GGA-PBE predicts that a freestanding sheet of GaIn5Te4Se2 has a conduction band minimum below the vacuum level of 3.89 eV.
r²SCAN+D3(BJ) gives a freestanding sheet of WCu2S4 (P-42m) (1 layer) a conduction band minimum below the vacuum level of 4.08 eV.
HSE06@PBE gives a freestanding sheet of orthorhombic GeSe (1 layer) a conduction band minimum below the vacuum level of 3.14 eV. Measurements on GeSe (Pnma) find an electron affinity of 4.27 eV (ionisation energy less the band gap).
TPSS predicts that a freestanding sheet of 3R-InSe (1 layer) has a conduction band minimum below the vacuum level of 4.30 eV. Measurements on InSe (layered, R3m) find an electron affinity of 4.45 eV (few layers).